DFT results

PBE+D4 predicts that cubic SrF2 (Fm-3m, #225) (pressurized to 2 GPa) has a lowest Γ-point phonon frequency excluding acoustic modes (imaginary reported as negative) of 221.7 1/cm and an orientationally averaged electronic relative permittivity εr,∞ of 2.247. In the lab, SrF2 (fluorite, Fm-3m) at ambient pressure shows an electronic permittivity of 2.07.
optB88-vdW predicts that ZrMoSi4 (Cmme) has an electronic density of states near the Fermi level (within about 0.4 eV) of 0.311 states/eV per atom.
PBEsol gives Ge1 Mg1 N2 (R3m, #160) (+1.6% biaxial strain parallel to (0001), zero out-of-plane strain) an energy difference ΔE with respect to the unstrained lattice of 6.269 meV per atom and a ⟨σ∥⟩ (tension positive) of 5.248 GPa.
PBEsol predicts that ideal β-cristobalite GeO2 (+2% biaxial strain parallel to (110), zero out-of-plane strain) has a ⟨σ∥⟩ (tension positive) of 4.921 GPa.
LDA gives C1 Ge5 Si2 (P3m1, #156) ([11-20] axis strained uniaxially by -1.5%) an average volume per atom of 18.4 Å3/atom.
GFN1-xTB (tight binding) gives Ge3Si7 (Imm2) a harmonic average of the effective mass of holes over crystal directions of 0.228 m₀, a shear modulus (VRH average) of 42.02 GPa, a polycrystalline Young's modulus (Hill) of 107.2 GPa, a VRH Poisson's ratio of 0.276 and an empirically predicted hardness HV of 6.346 GPa.
PBE predicts that Al4 Co1 Ir1 (Cmmm, #65) (uniaxial strain ∥ [100]: +1.5%, transverse dimensions constant) has an electronic density of states near the Fermi level (within about 0.2 eV) of 0.420 states/eV per atom.
LDA predicts that Al3PAs2 (I-4m2) has an a-axis length of 3.946 Å, a length of lattice vector c of 16.70 Å, a density ρ of 3.342 g/cm^3, an average nearest-neighbour interatomic distance of 2.406 Å, a min. Al–1NN distance of 2.378 Å and a longest center-to-vertex distance in the Al coordination polyhedron of 2.434 Å.
rSCAN gives NbW2Mo2 (Fmm2) (+1.5% biaxial strain in the (001) plane, other dimensions held) an electronic density of states near the Fermi level (within about 0.2 eV) of 0.455 states/eV per atom.
r2SCAN gives KLa2VO6 (C2/m) a maximum local spin moment of 0.000 μ_B.
B3PW91 predicts that ordered AlP0.25As0.75 (Amm2, #38) has a calculated Eg (direct) of 2.704 eV.
r2SCAN+rVV10 gives Hf1 S2 Se2 Zr1 (Pm, #6) an average volume per atom of 24.0 Å3/atom.
LDA predicts that C36 NbCo2 (P6_3/mmc, #194) (pressurized to 20 GPa) has a calculated E_gap of 0.00 eV. Experimentally, NbCo2 (MgCu2 type, Fd-3m) at ambient pressure has a band gap of 0 eV (a metal, no gap).
PBE predicts that Ge4 Hf1 Ni6 Si2 (P6/mmm, #191) has a maximum local spin moment of 0.000 μ_B.
r2SCAN gives Ge2 Ni7 Si2 (P3m1, #156) (pressurized to 8 GPa) an electronic density of states near the Fermi level (within about 0.4 eV) of 0.471 states/eV per atom.
PBEsol predicts that Bi1 Te3 (R3m, #160) has a ΔEf of 0.03 eV/atom.
AM05 gives a sheet of ZrSnS4 an EA of 6.22 eV.
PBEsol gives Ge1 Ir3 Pd1 Si1 (Pmma, #51) (fixed PdNi3GeSi cell) an electronic density of states near the Fermi level (within about 0.4 eV) of 0.536 states/eV per atom.
HSE06 gives Cd2 Hg1 Mg2 S5 (R3m, #160) a calculated E_gap of 1.95 eV.
LDA gives CoNiCu2 (P4mm) (-3.6% biaxial strain in the (001) plane, other dimensions held) a total magnetic moment per atom of 0.42 μ_B/atom.
LDA gives Se1 Zn1 (P6_3/mmc, #194) (remark: doubtful) an electronic density of states near the Fermi level (within about 0.2 eV) of 0.116 states/eV per atom.
LDA gives a sheet of Sb2Te3 (+2% biaxial strain in its plane) (remark: without LO-TO splitting) a highest optical phonon frequency at Γ of 174 1/cm.
PBE predicts that C1 N2 Nb1 Ti2 (Imm2, #44) has a ΔEf of -1.45 eV/atom.
optB88-vdW predicts that HfSiC2 (P63mc) (-1.6% biaxial strain in the (0001) plane) has a conduction-band effective mass of 0.30 m₀.
PBEsol gives Cd2STe (P3m1) an average volume per atom of 29.3 Å3/atom.
PBE gives Nb1 S4 Se4 Ta1 W2 (P-6m2, #187) (remark: doubtful: it includes the strain energy of another functional's geometry) a ΔEf of -0.81 eV/atom.
PBE gives PbHfO3 (Pbam) a longest center-to-vertex distance in the Hf coordination polyhedron of 2.174 Å.
PBEsol predicts that a two-dimensional (2D) nanosheet of In1 S1 has a lowest Γ-point phonon frequency excluding acoustic modes (imaginary reported as negative) of 41.10 1/cm.
r2SCAN predicts that Al1 Mg1 Mo4 (C2/m, #12) (+1.2% (001) biaxial strain) has an a-axis length of 9.803 Å, a b of 3.296 Å, a length of lattice vector c of 6.474 Å, a density ρ of 7.363 g/cm^3, an average nearest-neighbour interatomic distance of 2.681 Å and a min. Mg–1NN distance of 2.864 Å.
PBEsol gives Cu2InGaO4 (P-3m1) an elastic stiffness coefficient c33 of 414.1 GPa and an elastic stiffness coefficient c44 of 22.59 GPa.
PBE predicts that Cd3 Pb1 Se2 Te2 (R3m, #160) (remark: doubtful) has an electronic density of states near the Fermi level (within about 0.2 eV) of 0.147 states/eV per atom.
PBEsol gives Na2 O12 Sr1 V4 (P4/nbm, #125) ([110] axis strained uniaxially by +1.5%) an a-axis length of 10.61 Å, a length of lattice vector c of 4.970 Å, a density ρ of 3.143 g/cm^3, an average nearest-neighbour interatomic distance of 1.810 Å, a min. V–1NN distance of 1.650 Å and a longest center-to-vertex distance in the V coordination polyhedron of 1.799 Å. Measurements on unstrained Na2 O12 Sr1 V4 (P4/nbm) find a = 10.634, c = 4.962 Å (powder diffraction).